First-principles data

PET-OMat-S (machine-learned potential) gives TaCoIr (Pmmm) (superlattice with 1/1 periodicity) a Hill shear modulus of 118.7 GPa, a Hill Young's modulus EH of 308.2 GPa, a νH of 0.298, an aggregate compressional wave velocity VP of 4.961 km/s, an isotropic aggregate VS of 2.661 km/s and a Debye characteristic temperature from elastic data of 364.8 K. MACE-MPA-0 (machine-learned potential) predicts that Fe6ScAlN (P4/mmm) (2 + 2 superlattice) has a Hill shear modulus of 48.87 GPa, a Hill Young's modulus EH of 132.8 GPa, a c11 of 255.5 GPa, a c12 of 84.93 GPa, a c13 of 146.1 GPa and a c33 of 160.3 GPa. MACE-MPA-0 (machine-learned potential) predicts that Sr2Ca2NiCo3 (Pmm2) (1 + 1 superlattice) has a Hill shear modulus of 20.64 GPa, a Hill Young's modulus EH of 51.93 GPa, a maximum phonon frequency at Γ (simulation cell) of 239.3 cm⁻¹, a νH of 0.258, an aggregate compressional wave velocity VP of 3.912 km/s and an isotropic aggregate VS of 2.234 km/s. Measurements on InP (F-43m) find a Young's modulus of 86 GPa. Measurements on InP (zincblende, F-43m) find a shear modulus of 36.5 GPa (isotropic polycrystal average). DFT-PBEsol gives wurtzite InP (P6_3mc) a Hill shear modulus of 31.97 GPa, a Hill Young's modulus EH of 82.68 GPa, a c11 of 112.8 GPa, a c12 of 48.84 GPa, a c13 of 36.42 GPa and a c33 of 130.7 GPa. DFT-PBEsol gives cubic inverse perovskite Sr3SiO a Hill shear modulus of 41.06 GPa, a Hill Young's modulus EH of 97.71 GPa, a c11 of 110.4 GPa, a c12 of 23.55 GPa, a c44 of 39.56 GPa and a maximum phonon frequency at Γ (simulation cell) of 284.2 cm⁻¹. PET-OMat-S (machine-learned potential) predicts that LaCoPt (Imma) has a Hill shear modulus of 29.20 GPa, a Hill Young's modulus EH of 79.51 GPa, a maximum phonon frequency at Γ (simulation cell) of 247.1 cm⁻¹, a νH of 0.361, an aggregate compressional wave velocity VP of 3.623 km/s and an isotropic aggregate VS of 1.688 km/s. PET-OMAD-S (machine-learned potential) predicts that HfTiZnN (P2/m) (1 + 1 superlattice) has a Hill shear modulus of 82.49 GPa, a Hill Young's modulus EH of 206.9 GPa, a νH of 0.254, an aggregate compressional wave velocity VP of 5.240 km/s, an isotropic aggregate VS of 3.009 km/s and a Debye characteristic temperature from elastic data of 413.5 K. Experiment gives Mg2Si (Fm-3m) a shear modulus of 47.6 GPa (Voigt average from measured stiffnesses), a Young's modulus of 117 GPa, a C11 of 121 GPa, a C12 of 22 GPa (300 K), a C44 of 46.4 GPa and a Poisson's ratio of 0.18. DFT-r2SCAN gives Mg2Si (Fm-3m) a Hill shear modulus of 51.31 GPa, a Hill Young's modulus EH of 119.1 GPa, a c11 of 128.6 GPa, a c12 of 23.30 GPa, a c44 of 50.44 GPa and a νH of 0.160. SevenNet-0 (machine-learned potential) predicts that Ba2NiPtRu2Ge4 (P-4m2) (1 + 1 superlattice) has a Hill shear modulus of 19.24 GPa, a Hill Young's modulus EH of 52.01 GPa, a νH of 0.352, an aggregate compressional wave velocity VP of 3.271 km/s, an isotropic aggregate VS of 1.563 km/s and a Debye characteristic temperature from elastic data of 188.1 K. MACE-MPA-0 (machine-learned potential) predicts that ordered Ba0.5Sr0.5MgCoGa2 (P4/mmm) (superlattice with 1/1 periodicity) has a Hill shear modulus of 35.25 GPa, a Hill Young's modulus EH of 87.50 GPa, a c11 of 155.4 GPa, a c12 of 11.83 GPa, a c13 of 11.56 GPa and a c33 of 128.3 GPa. SevenNet-0 (machine-learned potential) gives LaWFe (Imma) a Hill shear modulus of 15.33 GPa, a Hill Young's modulus EH of 43.82 GPa, a maximum phonon frequency at Γ (simulation cell) of 174.9 cm⁻¹, a νH of 0.429, an aggregate compressional wave velocity VP of 3.393 km/s and an isotropic aggregate VS of 1.194 km/s. PET-OMat-S (machine-learned potential) gives WMoRuRh (P4mm) (1 + 1 superlattice) a Hill shear modulus of 129.0 GPa, a Hill Young's modulus EH of 333.6 GPa, a maximum phonon frequency at Γ (simulation cell) of 206.9 cm⁻¹, a νH of 0.293, an aggregate compressional wave velocity VP of 5.719 km/s and an isotropic aggregate VS of 3.092 km/s.